Calculated properties

| Formula | Symmetry | Method | Result | lab value |
|---|---|---|---|---|
| CdCu2GeTe3Se | Cm, #8 | hybrid DFT (HSE06) | calculated minimum direct band gap 0.73 eV; crystal density 5.85 g/cc; decomposition energy ΔE_d (compound minus competing phases) 10 meV atom⁻¹ | - |
| Sc2Ba3O6 | I4/mmm, #139 | hybrid DFT (HSE06) | calculated minimum direct band gap 3.42 eV; calculated SOC-corrected band gap 3.42 eV | - |
| CoAs2O6 | P-31m, #162 | hybrid DFT (HSE06) | calculated minimum direct band gap 4.03 eV | - |
| ScBaLiS3 | Cmcm, #63 | DFT (r2SCAN) | calculated minimum direct band gap 2.05 eV | - |
| kesterite-type copper zinc germanium sulfide | - | HSE06+D3 | calculated minimum direct band gap 2.16 eV; crystal density 4.50 g/cc; decomposition energy ΔE_d (compound minus competing phases) -19 meV atom⁻¹ | band gap 2.25 eV (single crystal, spectroscopic ellipsometry at room temperature); Cu2ZnGeS4 (orthorhombic wurtz-stannite, Pmn21): density 4.37 g/cm³ (observed) |
| AlHg2CuTe4 | I-4, #82 | hybrid DFT (HSE06) | calculated minimum direct band gap 0.96 eV | - |
| ZnSbO3 | R3, #146 | hybrid DFT (HSE06) | calculated minimum direct band gap 3.03 eV | - |
| TiLi2TeO6 | P2/c, #13 | hybrid DFT (HSE06) | calculated minimum direct band gap 4.14 eV; calculated SOC-corrected band gap 4.14 eV; crystal density 4.53 g/cc; decomposition energy ΔE_d (compound minus competing phases) 30 meV atom⁻¹ | TiLi2TeO6 (Pnn2): band gap 3.67 eV |
| PaCF | R-3m | hybrid DFT (HSE06) | calculated minimum direct band gap 1.41 eV | - |
| gadolinium niobate | C2/c, #15 | hybrid DFT (HSE06) | calculated minimum direct band gap 5.38 eV | optical gap 4.93 eV (from a fit that allows for excitons, at an unstated temperature, by diffuse reflectance, on a powder) |
| Li2ZnSiTe4 | I-42m | hybrid DFT (HSE06) | calculated minimum direct band gap 1.82 eV | - |
| kesterite-type ZnCu2SiTe4 | - | hybrid DFT (HSE06) | calculated minimum direct band gap 1.55 eV; crystal density 5.63 g/cc; decomposition energy ΔE_d (compound minus competing phases) -11 meV atom⁻¹ | ZnCu2SiTe4 (stannite, I-42m): density 5.77 g/cm³ (300 K, X-ray); ZnCu2SiTe4 (tetragonal, I-42m): band gap 1.47 eV |